C14H18O10S2 (P-1): theory against experiment

Volume. Calculations give 9.8 Å³/atom with r2SCAN+rVV10. Experiment gives 10.36 Å³/atom (150 K, diffraction) and 10.56 Å³/atom (296 K, diffraction).